Simulation summary

- D8m W<sub>5</sub>Si<sub>3</sub>, at 12 GPa: HSEsol theoretical bandgap 0.00 eV [experiment: W5Si3 (I4/mcm) at ambient pressure: band gap = 0 eV (a metal, no gap)]
- Zn<sub>4</sub>Hg<sub>3</sub>CdTe<sub>8</sub> (P3m1): Stillinger-Weber (force field) (remark: without LO-TO splitting) top zone-centre optical mode 269 1/cm
- C<sub>4</sub>H<sub>8</sub>N<sub>2</sub>O<sub>3</sub> (P2<sub>1</sub>), at 3 GPa: r²SCAN+D3(BJ) average volume per atom 7.1 Å3/atom [experiment: C4H8N2O3 (P21) at ambient pressure: volume = 8.03 Å³/atom (90 K, diffraction)]
- MgAuY<sub>2</sub> (Fm-3m), -2% biaxial strain in the (111) plane: WC density of states within about 0.2 eV of the Fermi energy 0.847 states/eV per atom, average electron speed at the Fermi level 3.364 10⁵ m/s
- HfTi2Cr2N5 (R3m), -2.4% biaxial strain in the (10-10) plane: PBEsol density of states within about 0.2 eV of the Fermi energy 0.349 states/eV per atom, spin polarization P close to the Fermi level -13.60 %, max. atomic spin moment m<sub>s</sub> 1.817 Bohr magnetons, strain energy E<sub>s</sub> 18.47 meV per atom, ⟨σ<sub>∥</sub>⟩ (tension positive) -13.51 GPa
- Ca2Zn2GeSn (P-6m2): HSE06 (remark: without LO-TO splitting) top zone-centre optical mode 231 1/cm
- Cu2Cr3NbS8 (R-3m): r2SCAN magnetization M 0.64 Bohr magnetons per atom
- SrCu2O3 (Cmmm), +3% uniaxial strain along [001], other dimensions held: r2SCAN density of states within about 0.2 eV of the Fermi energy 0.309 states/eV per atom, strain energy E<sub>s</sub> 3.502 meV per atom, σ<sub>uniaxial</sub> (tensile > 0) 3.105 GPa
- CuNa<sub>2</sub>AsO<sub>4</sub> (P1), on the lattice of Ag2CuAsO4: PBEsol (remark: doubtful) hole conductivity effective mass (directional harmonic mean) 5.532 m_0
- Li2TeF6 (P-31m), P-31m order with 33% unlike pairs: HSE06 average volume per atom 11.4 Å3/atom
- Ag<sub>3</sub>Nb (Pm-3m): SevenNet-0 (machine-learned potential) average volume per atom 18.2 Å3/atom
- BiAu<sub>4</sub>Hf<sub>4</sub>Sb<sub>3</sub> (Fmm2): r²SCAN+D3(BJ) mass density 12.27 g/cm3, mean NN distance 2.799 angstrom, unit cell dimension a 6.126 angstrom, cell parameter along the b axis 8.960 angstrom, cell length c 20.47 angstrom, avg. NN distance at the Au site (9 neighbors) 2.893 angstrom
- Ir<sub>4</sub>Fe<sub>11</sub>Mn (Pm-3m): r2SCAN density of states within about 0.4 eV of the Fermi energy 0.565 states/eV per atom, spin polarization P close to the Fermi level -36.87 %, max. atomic spin moment m<sub>s</sub> 3.546 Bohr magnetons
- CCl<sub>3</sub>F<sub>3</sub>Si (C2/m), at 3 GPa: rVV10 theoretical lowest direct band-gap energy E<sub>dir</sub> 5.668 eV
- Ba<sub>2</sub>SbBr (R-3m): SevenNet-l3i5 (machine-learned potential) E<sub>f</sub> -1.58 eV per atom
- Fe<sub>3</sub>CrTa<sub>4</sub> (I4/mmm), I4/mmm order with 50% unlike pairs: r2SCAN magnetization M 0.26 Bohr magnetons per atom
- Nb<sub>5</sub>TaAs<sub>6</sub> (Amm2): optB88-vdW (remark: doubtful: it includes the strain energy of another functional's geometry) E<sub>f</sub> -0.59 eV per atom
- AgInSe2 (R3m): HSE06 theoretical bandgap 0.00 eV [experiment: AgInSe2 (chalcopyrite, I-42d): band gap = 1.24 eV]
- CuAlBr4 (I-4): r2SCAN m<sub>e</sub>* 0.36 m_0
- Ag2Sb2SeS5 (Cm), at 3 GPa: PBEsol average volume per atom 22.4 Å3/atom
- CeMgPO (R-3m): PBEsol average volume per atom 18.4 Å3/atom
- NbTa<sub>3</sub>O<sub>6</sub> (P-1), -2.4% uniaxial strain along [100]: PBEsol (remark: doubtful) m<sub>e</sub>* 1.51 m_0
- PtFe<sub>2</sub>Mn<sub>3</sub> (P3m1): PBEsol (remark: not the ground state; doubtful; without LO-TO splitting) top zone-centre optical mode 293 1/cm
- SnTi<sub>4</sub>SiN<sub>2</sub> (P-6m2): WC density of states within about 0.2 eV of the Fermi energy 0.581 states/eV per atom